Computed values

Nb3N in P-6m2 (cell parameters taken from Re3N) was studied in rMS-RPBEl, where its D(E) averaged from about 0.2 eV below to about 0.2 eV above EF equals 0.730 states/eV per atom and its Fermi-surface average of vF equals 4.026 10⁵ m/s. Within optB88-vdW, CrB-type VB in Cmcm (+2.4% biaxial strain in (100), no Poisson relaxation) is found to have a D(E) averaged from about 0.2 eV below to about 0.2 eV above EF of 0.344 states/eV per atom, a Fermi-surface average of vF of 3.705 10⁵ m/s, a strain energy of 21.40 meV atom⁻¹ and an avg. in-plane stress (+ = tension) of 14.77 GPa. Pt2NiZn in Cmmm was studied in r²SCAN, where its computed energy band gap equals 0.0 eV. Within optPBE-vdW, CuNb2S6 in P-1 is found to have a D(E) averaged from about 0.4 eV below to about 0.4 eV above EF of 0.328 states/eV per atom. Within PBEsol, Cd4Zn3S5Te2 in R3m (+0.5% biaxial strain in the (0001) plane) is found to have a lowest zone-center optical phonon frequency (negative if imaginary) of 17.43 cm^-1. RuB in Immm was studied in RPA@r2SCAN, where its relative total energy (P-6m2 phase taken as zero) equals 15.75 meV atom⁻¹. Within DD-RSH-CAM, Na4OBr2 in I4/mmm is found to have a computed energy band gap of 5.2 eV. CaMnF6 in R-3 (uniaxially strained by -1.5% along [0001]) was studied in r²SCAN, where its largest atomic spin magnetic moment equals 2.569 μB, its strain energy equals 0.350 meV atom⁻¹ and its σ (uniaxial, tension positive) equals -0.385 GPa. Within PET-OMat-S (machine-learned potential), Cr5Cu in Cmmm (remark: without LO-TO splitting) is found to have a top zone-centre optical mode of 322 cm^-1. Within PBEsol, HfTaSi2C4 in P3m1 (remark: without LO-TO splitting) is found to have a top zone-centre optical mode of 864 cm^-1. Within PBEsol+D3(BJ), AgHgPTe4 in Pc is found to have a directionally averaged hole effective mass (harmonic mean) of 0.149 m₀. B1 BaTe (biaxial ε∥ = -1.5%, (001) plane) was studied in WC, where its V/N equals 41 Å3/atom. In experiments on unstrained BaTe (Fm-3m), the volume is 42.62 Å³/atom (diffraction). Within PBEsol, ordered KTa0.5Nb0.5O3 in R3m is found to have an elastic constant C33 of 274.1 GPa, an elastic constant C44 of 42.69 GPa, a polycrystalline Poisson's ratio ν (Hill average) of 0.344, a longitudinal wave speed cL in a polycrystal of 6.293 km/s, a transverse sound velocity vt of the polycrystalline aggregate of 3.073 km/s and a θD^el of 440.1 K. 1T-HfSe2 in P-3m1 was studied in LDA, where its V/N equals 23 Å3/atom. In5AlGa2N8 in Cm was studied in r2SCAN+rVV10, where its computed energy band gap equals 0.5 eV. cinnabar-type CdTe was studied in PET-MAD-S 1.6 (machine-learned potential), where its V/N equals 31 Å3/atom. In the lab, CdTe (F-43m) shows a volume of 34.01 Å³/atom (diffraction).